bromellite (beryllia) | MS1 | atomic volume 7 Å³/atom [measured: volume = 6.90 Å³/atom (diffraction)]
TaTiMn4B2 [Amm2], +1.6% uniaxial strain along [100] | GGA-PBEsol | atomic volume 11 Å³/atom